Computed values

OFR2 gives C1 Cd1 Hf1 Sc2 (P4/mmm, #123) a volume of 18.2 Å³ per atom.
HSE gives In2GaAlP3Bi (Cm) a volume of 25.5 Å³ per atom.
r²SCAN predicts that GeSi3C4 (P-4m2) (+1.5% uniaxial strain along [001]) has a volume of 10.8 Å³ per atom.
HSE predicts that A15 V3Ir (Pm-3n) has a volume of 13.3 Å³ per atom. Measurements on it find a volume of 13.70 Å³/atom (diffraction).
GGA-PBEsol gives TaSi4C5 (P3m1) a volume of 11.1 Å³ per atom.
GGA-PBEsol gives CdGaSn2 (P4/mmm) a volume of 23.2 Å³ per atom.
PET-OMAD-S (machine-learned potential) predicts that Pb2 Se1 Te1 (C2/m, #12) has a volume of 30.9 Å³ per atom.
HSE gives Ta9SnPb2 (C2/m) a volume of 18.9 Å³ per atom.
HSE gives Cd3 In3 P3 S2 Se1 (Cm, #8) a volume of 26.1 Å³ per atom.
r2SCAN+rVV10 gives Ca3 Ga1 O1 (Pm-3m, #221) (biaxial ε$_{∥}$ = +0.8%, (001) plane) (remark: doubtful: the k-mesh, or the interpolation on it, may be too coarse) a volume of 21.9 Å³ per atom.
r²SCAN gives Sr2PdAl2Ga (P-6m2) a volume of 26.1 Å³ per atom.
HSE gives Ga2NSb (Pmc21) a volume of 18.7 Å³ per atom.
r²SCAN predicts that Mn4 Mo1 (I4/m, #87) (remark: doubtful) has a volume of 14.8 Å³ per atom.
r²SCAN gives Hf1 Hg3 Ti2 (P4/mmm, #123) a volume of 19.2 Å³ per atom.
LDA gives Al2 Mn1 S2 Se2 (P1, #1) a volume of 21.7 Å³ per atom.
SG4 gives N4 Ti5 Zr3 (Imm2, #44) a volume of 13.4 Å³ per atom.